According to HSE06@PBE, KTe [P-62m] has a theoretical band gap of 0.94 eV.

According to PBEsol+D3(BJ), orthorhombic AlGa2As3 [Imm2] (-1.6% uniaxial strain along [010]) has an energy relative to the unstrained cell of 2.062 meV/atom and a uniaxial stress, positive in tension of -1.869 GPa.

At the DFT (PBE) level, Pb2LaTaO6 [C2/m] shows a density of 8.655 g/cm³, a mean distance to the nearest neighbour of 2.146 Å, a lattice constant a of 10.15 Å, a lattice constant b of 5.969 Å, a lattice constant c of 6.300 Å and a β of the conventional cell of 123.4 °.

At the r2SCAN meta-GGA level, tetragonal BiBeLi [P4/nmm] shows a volume of 19.4 Å³ per atom.

According to r2SCAN meta-GGA, hexagonal Ba3BPO7 [P6_3mc] (+0.75% uniaxial strain along [0001]) has an energy relative to the unstrained cell of 0.225 meV/atom and a uniaxial stress, positive in tension of 0.823 GPa.

According to PW91, cubic AlRuLa2O6 [Fm-3m] has a magnetic moment of 0.09 μB per atom.

According to rev-vdW-DF2, trigonal ZrSSe [P3m1] has a shear modulus (Hill average) of 24.56 GPa, a Young's modulus (Hill average) of 59.75 GPa, an elastic constant C11 of 120.8 GPa, an elastic constant C12 of 24.91 GPa and an elastic constant C13 of 8.61 GPa.

According to r2SCAN meta-GGA, B2 IrLu (remark: doubtful) has a density of states within about 0.2 eV of the Fermi level of 0.163 states/eV per atom and a mean Fermi velocity of 2.290 10⁵ m/s.

According to r2SCAN+rVV10, monoclinic Mo3WN2 [C2/m] has a formation energy of -0.34 eV per atom.

According to DFT-LDA, InGaAlP3 [P3m1] has a formation energy of -0.40 eV per atom.

According to PW91, cubic SnZrBa2O6 [Fm-3m] (remark: without LO-TO splitting) has a highest zone-center phonon of 758 cm⁻¹.

At the DFT (PBEsol) level, orthorhombic nickel monogermanide (+2.4% uniaxial strain along [100]) shows a longest distance from Ge to its first shell of neighbours of 2.485 Å and a mean transverse strain of -0.911 %.

At the DFT (PBE) level, Hg2PCl [R3m] (on the lattice of Hg2AsCl) shows a density of states within about 0.2 eV of the Fermi level of 0.120 states/eV per atom.

At the r2SCAN meta-GGA level, tetragonal titanium orthosilicate [P4_122] (remark: doubtful) shows an electron effective mass of 2.49 electron masses.

At the r2SCAN meta-GGA level, scheelite-type silver(I) perrhenate (remark: doubtful) shows a hole mass (harmonic mean over directions) of 2.236 m_e.

According to PET-MAD-S 1.6 (machine-learned potential), trigonal CdPbSSe [P3m1] (-0.5% uniaxial strain along [11-20]) has an energy relative to the unstrained cell of 0.106 meV/atom and a uniaxial stress, positive in tension of -0.280 GPa.

At the DFT (PBE) level, InGa4As5 [R3m] shows a formation energy of -0.31 eV per atom.

At the DFT (PBE) level, In4N3As [Amm2] (+2% biaxial strain in the (010) plane) shows a lattice constant a of 3.783 Å, a lattice constant b of 7.505 Å, a lattice constant c of 11.02 Å, a density of 6.118 g/cm³, a mean distance to the nearest neighbour of 2.274 Å and a shortest distance from As to its first shell of neighbours of 2.544 Å.

According to DFT (PBEsol), monoclinic AgCo7Ta4 [C2/m] has a formation energy of -0.07 eV per atom.

At the PBE+D3(BJ) level, SbGaSe2Te [R3m] shows a volume of 25.6 Å³ per atom.

According to DFT (PBEsol), rhombohedral Al2PAs [R3m] has a hole mass (harmonic mean over directions) of 0.277 m_e, a shear modulus (Hill average) of 42.49 GPa, a Young's modulus (Hill average) of 108.1 GPa, an elastic constant C11 of 144.2 GPa and an elastic constant C12 of 51.21 GPa.

At the DFT (PBE) level, monoclinic Cd4MgS3Se2 [Cm] (on the lattice of MgPb4S3Se2) shows a mean distance to the nearest neighbour of 2.530 Å and a mean distance from the Cd site to its first shell of neighbours of 3.052 Å.

At the MACE-MPA-0 (machine-learned potential) level, bct elemental tin [I4/mmm] (started as Immm) shows a volume of 27.4 Å³ per atom. Measurements on it find a volume of 29.51 Å³/atom (diffraction).

According to DFT-LDA, monoclinic ZrHf3Se5Te3 [Pm] (-4.5% biaxial strain in the (001) plane) has a theoretical band gap of 0.00 eV.